{"compound": "BaSrZrSnO6", "space_group": "#47", "system": "periodic 1/1 multilayer", "method": "GGA-PBE", "mean atomic volume [Å³ per atom]": 14.6}
{"compound": "heazlewoodite (nickel subsulfide)", "method": "GGA-PBEsol", "mean atomic volume [Å³ per atom]": 12.8, "experimental value": "volume 13.60 Å³/atom (diffraction)"}
{"compound": "Ni7Si4", "space_group": "#187", "method": "GGA-PBE", "mean atomic volume [Å³ per atom]": 11.6}
{"compound": "Pd", "space_group": "Fm-3m", "method": "PET-OMat-S (machine-learned potential)", "mean atomic volume [Å³ per atom]": 15.3, "experimental value": "volume 14.75 Å³/atom (diffraction)"}
{"compound": "NiCuAl", "space_group": "#107", "method": "GGA-PBE", "mean atomic volume [Å³ per atom]": 12.2}
{"compound": "ZrSnSe2S2", "space_group": "Cmm2", "system": "4 + 4 superlattice", "method": "GGA-PBEsol", "mean atomic volume [Å³ per atom]": 24.6}
{"compound": "Au3CuSn2Sb2", "space_group": "#3", "system": "periodic 2/2 multilayer", "method": "r²SCAN", "mean atomic volume [Å³ per atom]": 22.4}
{"compound": "ordered Ta0.5Nb0.5N", "space_group": "#25", "system": "periodic 2/2 multilayer", "method": "GGA-PBE", "mean atomic volume [Å³ per atom]": 10.9}
{"compound": "MgCdSi2As2P2", "space_group": "#5", "system": "periodic 1/1 multilayer", "method": "r²SCAN", "mean atomic volume [Å³ per atom]": 22.3}
{"compound": "TiRuNiAl", "space_group": "#99", "method": "PET-OMat-S (machine-learned potential)", "mean atomic volume [Å³ per atom]": 13.6}
{"compound": "GaAl2PAs2", "space_group": "#44", "method": "GGA-PBE", "mean atomic volume [Å³ per atom]": 22.6}
{"compound": "Al3PSbAs", "space_group": "Pmm2", "system": "1 + 1 superlattice", "method": "GGA-PBEsol", "mean atomic volume [Å³ per atom]": 23.9}
{"compound": "Ti4CoNiCu2", "space_group": "#99", "system": "periodic 1/1 multilayer", "method": "EAM (force field)", "mean atomic volume [Å³ per atom]": 14.5}
{"compound": "thiogallate-type cadmium thioaluminate", "method": "GGA-PBE", "mean atomic volume [Å³ per atom]": 23.3, "experimental value": "volume 22.82 Å³/atom (diffraction)"}
{"compound": "CoNiSi4", "space_group": "R-3m", "method": "GGA-PBEsol", "mean atomic volume [Å³ per atom]": 12.7}
{"compound": "SnPbSeTe", "space_group": "#123", "method": "GGA-PBE", "mean atomic volume [Å³ per atom]": 31.7}
{"compound": "ordered KCl0.5I0.5", "space_group": "#166", "method": "DFT-LDA", "mean atomic volume [Å³ per atom]": 33.6}
{"compound": "Cd2Hg2Zn2Se3S3", "space_group": "#6", "system": "periodic 1/1 multilayer", "method": "GGA-PBE", "mean atomic volume [Å³ per atom]": 26.3}
{"compound": "Hf3Ta3Ti2", "space_group": "#47", "system": "periodic 1/1 multilayer", "method": "MACE-MPA-0 (machine-learned potential)", "remark": "doubtful: it relaxed to a cell whose proportions differ from the given one's by over 8%", "mean atomic volume [Å³ per atom]": 19.3}
{"compound": "Sn4TeSSe2", "space_group": "#123", "system": "periodic 1/1 multilayer", "method": "optB88-vdW", "mean atomic volume [Å³ per atom]": 28.4}
{"compound": "Co2NiPdGeSi3", "space_group": "#6", "system": "periodic 2/2 multilayer", "method": "DFT-LDA", "mean atomic volume [Å³ per atom]": 12.3}
{"compound": "CdZnSSe", "space_group": "P3m1", "method": "DFT-LDA", "mean atomic volume [Å³ per atom]": 23.0}
{"compound": "CoNiSi2Ge2", "space_group": "#160", "system": "periodic 4/4 multilayer", "method": "MACE-MPA-0 (machine-learned potential)", "mean atomic volume [Å³ per atom]": 14.3}
{"compound": "ordered Ge0.25Si0.75", "space_group": "#156", "method": "GGA-PBEsol", "mean atomic volume [Å³ per atom]": 20.6}